Computed values

PBE predicts that LuCuHgSe3 (R3m) has a density ρ of 7.29 g/cm^3, an energy relative to the most stable decomposition products of 81 meV/atom, an E_coh per atom of 3.39 eV atom⁻¹ and a density of states at the Fermi level of 0.05 per eV per atom.
r2SCAN predicts that Li3MgZn2Sb3 (Imm2) has a conduction-band density of states effective mass of 0.67 m_e, an electron effective mass in the lightest direction of 0.27 m_e, an electron effective mass in the heaviest direction of 0.36 m_e, a splitting between the lowest and next conduction bands at the conduction band minimum of 0.26 eV, a hole DOS mass of 1.02 m_e and an effective hole mass m_h* along the direction of smallest mass of 0.33 m_e.
r2SCAN+rVV10 predicts that LiInBr4 (I-4) has a max. k_t² of 2.3 %, a highest longitudinal piezoelectric charge constant of 9.7 pC/N, a maximum longitudinal piezoelectric stress coefficient of 0.15 C/m2, a largest transverse piezoelectric stress coefficient e31,f of a film clamped in plane of 0.17 C/m2, a maximum piezoelectric voltage constant g_33 of 208.8 mV m/N and a max. harvester FoM e31,f²/ε of 0.6 GPa.
PBEsol gives CaHf2N3 (P63/mmc) a density ρ of 9.78 g/cm^3 and a density of states at the Fermi level of 0.25 per eV per atom.
r2SCAN+rVV10 predicts that K4Hf3Se14 (C2/c) has a theoretical band gap E_g of 1.71 eV. As measured, it has a band gap of 2.02 eV (optical).
PBEsol gives C15 Laves phase BaPd2 a logarithmic average phonon frequency ω_log of 8.9 meV and a twice the first moment of the Eliashberg function α²F(ω) of 14 meV².
r2SCAN gives U2Zr3Sn4 (P6_3/mcm) a net spin moment of 0.00 μ_B/atom.
r2SCAN+D4 predicts that Li2AuTiN3 (C2/m) has an atomic volume of 11.2 Å3/atom.
r2SCAN gives Ba2YVO6 (Amm2) a density ρ of 5.47 g/cm^3, an energy relative to the most stable decomposition products of 77 meV/atom and an E_coh per atom of 6.21 eV atom⁻¹.
the learned potential PET-MAD, at its own relaxed structure and not DFT's gives KNa6BN2 (I4/mmm) a MLIP-relaxed volume of 22.54 Å3/atom, a formation energy ΔE_f with structures relaxed and evaluated by a machine-learned interatomic potential of -0.283 eV atom⁻¹ and a formation energy with respect to competing phases, with relaxations and energies from the same ML interatomic potential of 115 meV/atom.
r2SCAN gives Rb2LiH2(BH4) (P-4m2) an enthalpy of formation of -0.35 eV atom⁻¹.
PBEsol predicts that Hf2Zr2CN3 (R-3m) has a net spin moment of 0.00 μ_B/atom.
r2SCAN+rVV10 gives KGeH3 (Cm) a net spin moment of 0.00 μ_B/atom.
LDA against the same mixture predicts that CaPd2As2 (I4/mmm) (compare: mixture) has a ΔE_LDA vs. competing-phase mixture of 12 meV/atom.
HSE06 predicts that P4O6 (P21/m) has a theoretical direct band gap of 4.88 eV.
PBEsol predicts that CaAlGe (P-6m2) has an atomic volume of 22.2 Å3/atom.